{"compound": "AuAlS2", "space_group": "I4/mcm", "method": "HSE", "cell volume per atom [Å3/atom]": 19.6}
{"compound": "Y2HfTiN2O4", "space_group": "C2", "method": "r2SCAN+D3(BJ)", "cell volume per atom [Å3/atom]": 12.2}
{"compound": "Cd2HgMgTe4", "space_group": "Pmm2, no. 25", "method": "HSE", "cell volume per atom [Å3/atom]": 34.9}
{"compound": "SrCd2Bi2", "space_group": "P-3m1, no. 164", "method": "GGA-PBEsol", "cell volume per atom [Å3/atom]": 31.6}
{"compound": "Sr2AgCd", "space_group": "Amm2, no. 38", "method": "GGA-PBEsol", "cell volume per atom [Å3/atom]": 32.2}
{"compound": "F", "space_group": "C2/m, no. 12", "system": "P = 1.5 GPa", "method": "r2SCAN+rVV10", "cell volume per atom [Å3/atom]": 11.6}
{"compound": "Nb2WMo", "space_group": "C2/m, no. 12", "method": "r2SCAN+SOC", "cell volume per atom [Å3/atom]": 16.7}
{"compound": "AlInN2", "space_group": "P-4m2", "system": "+1% uniaxial strain along [100]", "method": "GGA-PBEsol", "cell volume per atom [Å3/atom]": 12.8}
{"compound": "MnGe4S2Se3", "space_group": "R3m, no. 160", "method": "GGA-PBEsol", "remark": "not the ground state", "cell volume per atom [Å3/atom]": 20.1}
{"compound": "Ta3TiMo2", "space_group": "P4/mmm, no. 123", "method": "r²SCAN", "cell volume per atom [Å3/atom]": 17.0}
{"compound": "WMo", "space_group": "Cmmm, no. 65", "method": "r²SCAN", "cell volume per atom [Å3/atom]": 15.8}
{"compound": "TaSe4", "space_group": "P4/mcc, no. 124", "method": "GGA-PBEsol", "cell volume per atom [Å3/atom]": 22.0}
{"compound": "rock salt NaBr", "space_group": "Fm-3m, no. 225", "system": "under uniaxial strain of +1% in the [110] direction", "expt.": "unstrained NaBr (Fm-3m): volume = 26.65 Å³/atom (305 K, diffraction)", "method": "r²SCAN", "cell volume per atom [Å3/atom]": 26.2}
{"compound": "ZnPt", "space_group": "Pm-3m, no. 221", "expt.": "ZnPt (P4/mmm): volume = 14.40 Å³/atom (diffraction)", "method": "GGA-PBEsol", "cell volume per atom [Å3/atom]": 14.0}
{"compound": "Ag2Ga2S3Te", "space_group": "C2, no. 5", "system": "-1.5% biaxial strain parallel to (001)", "method": "r²SCAN", "cell volume per atom [Å3/atom]": 23.2}
{"compound": "TaAlRu3", "space_group": "Cmcm, no. 63", "method": "r2SCAN+SOC", "cell volume per atom [Å3/atom]": 14.4}
{"compound": "LaMg2Ag4", "space_group": "I4/mmm, no. 139", "method": "LDA", "cell volume per atom [Å3/atom]": 19.4}
{"compound": "SnGe5C2", "space_group": "R3m, no. 160", "method": "GGA-PBEsol", "cell volume per atom [Å3/atom]": 18.6}
{"compound": "Sn4SiGe3", "space_group": "Cm", "method": "PET-OMAD-S (machine-learned potential)", "cell volume per atom [Å3/atom]": 28.1}
{"compound": "SnPb3S3Se", "space_group": "Pmmm, no. 47", "method": "r²SCAN", "cell volume per atom [Å3/atom]": 26.9}
{"compound": "Cl3F", "space_group": "Cmc21", "system": "at 8 GPa", "method": "r2SCAN+D3(BJ)", "cell volume per atom [Å3/atom]": 17.4}
{"compound": "In3Ga2As2Sb3", "space_group": "R3m, no. 160", "method": "r²SCAN", "cell volume per atom [Å3/atom]": 30.0}
{"compound": "AgCuSc2Se4", "space_group": "I-42m, no. 121", "system": "under uniaxial strain of -0.75% in the [001] direction", "method": "r²SCAN", "cell volume per atom [Å3/atom]": 25.7}
{"compound": "CaBaTi2O6", "space_group": "Amm2, no. 38", "method": "PET-OMAD-S (machine-learned potential)", "cell volume per atom [Å3/atom]": 12.4}